Lattice constant a: calculated and measured

nine-layer rhombohedral BaRuO3: lab: 5.75 Å (9R, ceramic); 5.747 Å (9R); 5.748 Å (9-layer polytype, synchrotron X-ray powder diffraction); 5.737 Å (9-layer polytype, single crystal, 90 K, single-crystal X-ray diffraction) | calculated: DFT (LDA) 5.63 Å; rVV10 5.798 Å; revPBE+D3 5.749 Å; DFT-PBEsol 5.689 Å; rev-vdW-DF2 5.736 Å; HSE06+D3 5.688 Å; HSEsol 5.687 Å; DFT (r2SCAN) 5.754 Å
BaPdGe (P213): lab: 6.771 Å (single crystal, single-crystal X-ray diffraction) | calculated: DFT (r2SCAN) 6.807 Å
trogtalite (CoSe2): lab: 5.859 Å; 5.86 Å (cP12) | calculated: DFT-PBEsol 5.732 Å; r²SCAN+rVV10 5.852 Å; DFT (LDA) 5.683 Å; DFT (r2SCAN) 5.883 Å; rev-vdW-DF2 5.804 Å; rVV10 5.95 Å; DFT-PBE 5.847 Å; PBE+U 5.989 Å
1T-Nb2CS2: lab: 3.269 Å (diffraction) | calculated: PBE+D3(BJ) 3.241 Å; r²SCAN+D3(BJ) 3.272 Å
La3CuSiSe7 (P63): lab: 10.712 Å (hexagonal) | calculated: DFT-PBEsol 10.62 Å; DFT (r2SCAN) 10.77 Å; hybrid DFT (HSE06) 10.77 Å
rock-salt CeP: lab: 5.909 Å (NaCl type); 5.9 Å (NaCl type, structure type probable) | calculated: DFT-PBEsol 5.711 Å
KCuTe (P63/mmc): lab: 4.46 Å | calculated: DFT-PBEsol 4.399 Å; hybrid DFT (HSE06) 4.481 Å; DFT (r2SCAN) 4.44 Å
G-phase Sc6Ni16Si7: lab: 11.429 Å (Mg6Cu16Si7 type); 11.444 Å (powder X-ray diffraction) | calculated: DFT-PBE 11.42 Å
HfSiSe (P4/nmm): lab: 3.63 Å (tetragonal) | calculated: DFT-PBEsol 3.578 Å; DFT (r2SCAN) 3.605 Å; PBE+D3(BJ) 3.575 Å; DFT-PBE 3.551 Å
LuAu2 (I4/mmm): lab: 3.623 Å (MoSi2 type) | calculated: DFT (r2SCAN) 3.653 Å; rVV10 3.705 Å; hybrid DFT (HSE06) 3.66 Å; PBE0 3.657 Å; DFT-PBE 3.687 Å; DFT (LDA) 3.578 Å; r²SCAN0 3.64 Å; r²SCAN+rVV10 3.627 Å
B2 TmMg (Pm-3m): lab: 3.744 Å (diffraction); 3.749 Å (CsCl type); 3.707 Å (diffraction) | calculated: DFT (LDA) 3.73 Å
AgBiS2 (R-3m): lab: 4.07 Å (β, matildite) | calculated: DFT (r2SCAN) 4.026 Å; DFT-PBEsol 3.989 Å; DFT-PBE 4.047 Å